First-principles data

zircon (ZrSiO4) by PBE → volume 11.2 Å³/atom; vs measured: volume = 10.94 Å³/atom (diffraction)
CsCl-type CuY by PBEsol → volume 20.1 Å³/atom
NbNiAl2 in I-4m2 by PBE → volume 14.8 Å³/atom
NbO in Pm-3m by MACE-MPA-0 (machine-learned potential) → volume 12.8 Å³/atom; vs measured: volume = 12.44 Å³/atom (diffraction)
GaIn2B3N3P3 in P31m, #157 by r²SCAN → volume 13.2 Å³/atom
W3Ti in Fm-3m, #225 by MACE-MPA-0 (machine-learned potential) → volume 16.1 Å³/atom
Al4YN5 in Immm, #71 by PBE → volume 9.9 Å³/atom
Sn2PtS2Se4 in Cm by PET-OMat-S+D3(BJ) (machine-learned potential) → volume 22.6 Å³/atom
CuCrS2 in R3m by PBEsol → volume 15.6 Å³/atom; vs measured: volume = 16.35 Å³/atom (300 K, diffraction)
Co2Al3 in C2/m by EAM (force field) → volume 14.3 Å³/atom
anatase-type ZrO2 by MACE-MPA-0 (machine-learned potential) → volume 15.0 Å³/atom; vs measured: ZrO2 (P21/c): volume = 11.88 Å³/atom (diffraction)
hexagonal WO3 in P6/mmm, #191 by r²SCAN → volume 14.9 Å³/atom; vs measured: volume = 14.99 Å³/atom (diffraction)
ordered Zn0.2Cd0.8Se in Cm, #8 by PET-OMAD-S (machine-learned potential) → volume 27.0 Å³/atom
M'-TaLuO4 in P2/c, #13 by MACE-MPA-0 (machine-learned potential) (remark: doubtful: it relaxed to a cell whose proportions differ from the given one's by over 8%) → volume 12.6 Å³/atom; vs measured: volume = 11.92 Å³/atom (diffraction)
Fe2CoPt2Mn3 in C2/m by MACE-MPA-0 (machine-learned potential) → volume 13.2 Å³/atom
AgO4I in I-42m, #121 by PET-OMat-S+D3(BJ) (machine-learned potential) → volume 16.0 Å³/atom; vs measured: AgO4I (I41/a): volume = 14.51 Å³/atom (diffraction)
SnCdAs2 in R-3m, #166 by PBEsol → volume 22.2 Å³/atom
Mo2N in R-3m, #166 by PBE → volume 12.1 Å³/atom; vs measured: Mo2N (I41/amd): volume = 11.76 Å³/atom (diffraction)
MgBaBO3F in P-6, #174 by SevenNet-l3i5 (machine-learned potential) → volume 14.0 Å³/atom
Ni2P2S3Te3 in Cm, #8 by LDA → volume 20.8 Å³/atom
Ruddlesden-Popper PbBa2O4 by r²SCAN → volume 17.8 Å³/atom; vs measured: volume = 17.44 Å³/atom (diffraction)
Sn4S5TeSe2 in Cm, #8 by LDA → volume 24.5 Å³/atom
SnAl2Cd3O8 in Cm, #8 by PBE → volume 12.8 Å³/atom
NiCoHfSi2 in C2/m, #12 by SevenNet-l3i5 (machine-learned potential) → volume 13.5 Å³/atom
WMoHf2O10 in Cm, #8 by PET-MAD-S 1.6 (machine-learned potential) → volume 13.5 Å³/atom
In2Al2P3As in Amm2, #38 by PBEsol → volume 23.4 Å³/atom
Janus PtSSe in P3m1, #156 by PBE+D3(BJ) → volume 18.4 Å³/atom
wurtzite AlN in P63mc by PBE+D3(BJ) → volume 10.4 Å³/atom; vs measured: volume = 10.43 Å³/atom (diffraction)
Sn2CGe in P3m1, #156 by PBE → volume 22.6 Å³/atom
hcp Pd in P63/mmc by PET-OMAD-S (machine-learned potential) → volume 14.6 Å³/atom; vs measured: Pd (Fm-3m): volume = 14.71 Å³/atom (diffraction)
CrTiC2 in R-3m, #166 by PET-OMat-S (machine-learned potential) → volume 9.3 Å³/atom
NbOI2 in C2, #5 by r2SCAN+rVV10 → volume 27.1 Å³/atom